Simulation summary

Compound, Symmetry, System, Functional, Cell volume per atom [Å3/atom], lab value
Ti3NbN4, "Pm-3m, No. 221", -, PET-OMAD-S (machine-learned potential), 10, -
MoNb2W3, "P4/mmm, No. 123", -, GGA-PBEsol, 16, -
Sn2O3, "P2_1/c, No. 14", -2.25% biaxial strain in the (001) plane, PET-OMAD-S (machine-learned potential), 14, -
BaPbSe2, "P4/mmm, No. 123", -, rSCAN, 33, -
RuAsSe, "P2_1/c, No. 14", -, PET-MAD-S 1.6 (machine-learned potential), 18, -
ZrPt2Ga, "P6_3/mmc, No. 194", -, PET-MAD-S 1.6 (machine-learned potential), 17, -
zinc-blende BP, "F-43m, No. 216", -2.4% biaxial strain in the (111) plane, GFN1-xTB (tight binding), 11, unstrained BP (F-43m): volume = 11.77 Å³/atom (diffraction)
WMoSiGe3, "Cm, No. 8", +0.5% uniaxial strain along [100], MACE-MPA-0 (machine-learned potential), 15, -
ZnPbSn2P3Sb, "P1, No. 1", +1% biaxial strain in the (100) plane, HSE, 28, -
ZnCd2SSe2, P3m1, -, DFT-LDA, 20, -
AlBN2, "P3m1, No. 156", +1% biaxial strain in the (0001) plane, r²SCAN, 8, -
Cs2MgH4, "I4/mmm, No. 139", +2.4% biaxial strain in the (100) plane, MACE-MPA-0 (machine-learned potential), 20, unstrained Cs2MgH4 (Pnma): volume = 23.59 Å³/atom (diffraction)
KBiF4, "P4/mmm, No. 123", -, DFT-LDA, 16, -
In5As2Sb3, "Imm2, No. 44", -1.5% biaxial strain in the (001) plane, DFT-LDA, 31, -
Sr2Mg4Bi3Sb, "Amm2, No. 38", -, PBEsol+D3(BJ), 28, -
TeOBr2I2, "C2/m, No. 12", -, r2SCAN+rVV10, 30, -
NiSn4, "I4/mmm, No. 139", +2.4% biaxial strain in the (001) plane, r²SCAN, 25, -
AlN, "P4_2/mnm, No. 136", +1.5% uniaxial strain along [110], MEAM (force field), 11, unstrained AlN (P63mc): volume = 10.43 Å³/atom (diffraction)
Hf2NbN2, R-3m, -, PET-MAD-S 1.6 (machine-learned potential), 13, -
orthorhombic NiGe, Pnma, +2% uniaxial strain along [001], r2SCAN+rVV10, 13, unstrained NiGe (Pnma): volume = 13.40 Å³/atom (diffraction)
CaSrGaSi, Amm2, -, vdW-DF, 29, -
ScTiW4, F-43m, -, PET-OMAD-S (machine-learned potential), 17, -
Ir4Cu3, R3, at 5 GPa, CHGNet 0.3.0 (machine-learned potential), 13, -
Si2Ge3C, "Imm2, No. 44", at 5 GPa, HSE, 17, -